Computed values

At the DFT-r2SCAN level, Ba<sub>2</sub>WCuO<sub>6</sub> (I4/mmm, tetragonal) (+2% biaxial strain in the (001) plane) shows a volume of 13.7 Å3/atom. Experimentally, unstrained Ba2WCuO6 (I4/m) has a volume of 13.37 Å³/atom (diffraction). At the DFT-PBEsol level, LaLuAl<sub>2</sub>O<sub>6</sub> (P4/mmm, tetragonal) shows a volume of 10.3 Å3/atom. At the DFT-PBEsol level, B20 chromium monogermanide (-1% biaxial strain in the (001) plane) shows a volume of 12.8 Å3/atom. According to DFT-HSE06, In<sub>2</sub>CS (I-42d, tetragonal) (+1.5% uniaxial strain along [110]) has a volume of 20.7 Å3/atom. According to PET-MAD-S 1.6+D3(BJ) (machine-learned potential), CdBi2S4 (R-3m) has a volume of 24.1 Å3/atom. At the DFT (LDA) level, lead metastannate (P4mm, tetragonal) shows a volume of 13.7 Å3/atom. In the lab, PbSnO3 (Fd-3m) shows a volume of 15.39 Å³/atom (diffraction). According to MACE-MPA-0 (machine-learned potential), Y<sub>6</sub>Al<sub>2</sub>O (Fm-3m, cubic) has a volume of 24.8 Å3/atom. At the DFT-PBEsol level, Hf2NiCu3AlGa (P3m1) (+1.5% biaxial strain in the (0001) plane) shows a volume of 14.9 Å3/atom. According to DFT-PBEsol, fluorite americium(IV) oxide has a volume of 12.5 Å3/atom. Experimentally, AmO2 (Fm-3m) has a volume of 12.95 Å³/atom (diffraction). At the DFT-r2SCAN level, Ba2UMnO6 (Fm-3m) shows a volume of 15.1 Å3/atom. According to HSE06+D3, C<sub>2</sub>HgN<sub>2</sub>Se<sub>2</sub> (P2<sub>1</sub>/c, monoclinic) (-1% uniaxial strain along [010]) has a volume of 22.5 Å3/atom. At the DFT-PBEsol level, BaCa2Al (Cmcm) shows a volume of 38.0 Å3/atom. At the DFT-r2SCAN level, CaLaCo<sub>4</sub>As<sub>4</sub> (P4/mmm, tetragonal) shows a volume of 16.8 Å3/atom. At the DFT-PBEsol level, Li<sub>7</sub>Al (P-1, triclinic) shows a volume of 18.0 Å3/atom. According to BEEF-vdW, silicon(IV) selenide (P-3m1, trigonal) (remark: doubtful: it relaxed to a cell whose proportions differ from the given one's by over 8%) has a volume of 23.7 Å3/atom. Experimentally, SiSe2 (Ibam) has a volume of 28.25 Å³/atom (diffraction). At the DFT-HSE06 level, Zn2SiO4-V (Imma) (+1.5% biaxial strain in the (001) plane) shows a volume of 10.1 Å3/atom. As measured, unstrained Zn2SiO4 (Imma) has a volume of 9.90 Å³/atom (diffraction). At the MACE-MPA-0+D3(BJ) (machine-learned potential) level, ordered W<sub>0.25</sub>Mo<sub>0.75</sub>Se<sub>2</sub> (P-6m2, hexagonal) (-1% biaxial strain in the (0001) plane) shows a volume of 20.1 Å3/atom. According to DFT-PBEsol, Ti3NbFe2 (P4/mmm) has a volume of 13.9 Å3/atom. At the DFT-PBEsol level, Be<sub>2</sub>C<sub>3</sub> (Pnnm, orthorhombic) shows a volume of 8.1 Å3/atom. At the mBEEF level, In<sub>4</sub>GaSb<sub>4</sub>As (I-4m2, tetragonal) shows a volume of 32.4 Å3/atom. At the DFT-PBEsol level, LiLuNiPb (F-43m, cubic) (+1.5% biaxial strain in the (001) plane) shows a volume of 17.2 Å3/atom. According to DFT-PBEsol, Pd<sub>2</sub>Zn (Pnma, orthorhombic) has a volume of 14.1 Å3/atom. According to DFT-PBEsol, Ba<sub>5</sub>CuZn<sub>4</sub> (P4/mmm, tetragonal) has a volume of 31.0 Å3/atom. At the SOGGA level, K<sub>2</sub>TaAlO<sub>6</sub> (Fm-3m, cubic) (-3% uniaxial strain along [001]) shows a volume of 11.6 Å3/atom.